First-principles data

| Compound | Space group | Method | Remark | Highest optical phonon frequency at Γ [cm⁻¹] | expt. |
|---|---|---|---|---|---|
| bunsenite (NiO) | - | PBE+U | without LO-TO splitting | 349 | highest zone-centre phonon 399 cm⁻¹ (at room temperature, by infrared reflectivity, on a single crystal) |
| Ba2 Cu1 O6 Te1 | No. 12 | r²SCAN | without LO-TO splitting | 696 | - |
| Cl4 O1 W1 | No. 79 | PET-MAD, harmonic, on a structure that the potential relaxed and DFT didn't | without LO-TO splitting | 842 | - |
| rock-salt TiN | - | r²SCAN | without LO-TO splitting | 523 | - |
| greenockite (CdS) | - | r²SCAN | without LO-TO splitting | 295 | CdS (F-43m): highest zone-centre phonon 246 cm⁻¹ (film, 4.1 nm, 100 K, in situ resonant Raman) |
| perovskite KCoF3 | - | BLYP | without LO-TO splitting | 365 | highest zone-centre phonon 423 cm⁻¹ (at room temperature, by infrared reflectivity, on a single crystal) |
| inverse spinel NiFe2O4 | Imma | r2SCAN+D4 | without LO-TO splitting | 667 | NiFe2O4 (spinel, Fd-3m): highest zone-centre phonon 700 cm⁻¹ (powder, Raman) |
| N5 Ta3 | No. 63 | rev-vdW-DF2 | without LO-TO splitting | 879 | N5 Ta3 (orthorhombic N5 Ta3, Cmcm): highest zone-centre phonon 910 cm⁻¹ (film, 300 K, Raman spectroscopy) |
| S3 Zr1 | No. 11 | optB88-vdW | without LO-TO splitting | 499 | highest zone-centre phonon 527 cm⁻¹ (298 K, Ag mode, Raman) |
| Li1 O8 V3 | No. 11 | AM05 | without LO-TO splitting | 1042 | - |
| ZnAl2O4 spinel | No. 227 | optB88-vdW | without LO-TO splitting | 752 | highest zone-centre phonon 758 cm⁻¹ (single crystal, Raman) |
| brucite Mg(OH)2 | - | PBEsol, harmonic, on the crystal relaxed again in that | without LO-TO splitting | 3675 | highest zone-centre phonon 3696 cm⁻¹ (brucite, powder, FTIR) |
| B2 TlCl | - | MS2 | without LO-TO splitting | 51 | zone-centre TO phonon 63.7 cm⁻¹ (table mostly at 300 K) |
| RuO2 | P42/mnm | SCAN | without LO-TO splitting | 721 | highest zone-centre phonon 716 cm⁻¹ (rutile, single crystal, B2g, highest of Raman-active modes only, Raman scattering) |
| 1T-TiSe2 | P-3m1 | r2SCAN+D3 | without LO-TO splitting | 305 | - |
| lime (CaO) | - | optB86b-vdW | without LO-TO splitting | 280 | highest zone-centre phonon 311 cm⁻¹ |
| B1 MnO | - | optB86b-vdW | without LO-TO splitting | 278 | highest zone-centre phonon 293.6 cm⁻¹ (rhombohedrally distorted rock salt, type-II antiferromagnetic, single crystal, 4.3 K, inelastic neutron scattering) |
| F6 Rb2 Zr1 | No. 164 | MS2 | without LO-TO splitting | 572 | - |
| β-MnS | No. 216 | r2SCAN+rVV10 | without LO-TO splitting | 292 | MnS (rock salt, Fm-3m): highest zone-centre phonon 185 cm⁻¹ (infrared reflectance) |
| galena (PbS) | - | BEEF-vdW | without LO-TO splitting | 27 | highest zone-centre phonon 65 cm⁻¹ (at 300 K) |
| rutile MnF2 | - | revPBE | without LO-TO splitting | 421 | highest zone-centre phonon 476 cm⁻¹ (polarized Raman scattering at room temperature) |
| C1 In1 Ti2 | No. 194 | PBEsol, harmonic, on the crystal relaxed again in that | without LO-TO splitting | 651 | - |
| fluorite-type SrCl2 | No. 225 | vdW-DF2 | without LO-TO splitting | 179 | - |
| anatase TiO2 | No. 141 | r2SCANh | without LO-TO splitting | 642 | highest zone-centre phonon 639 cm⁻¹ (anatase, powder, Raman) |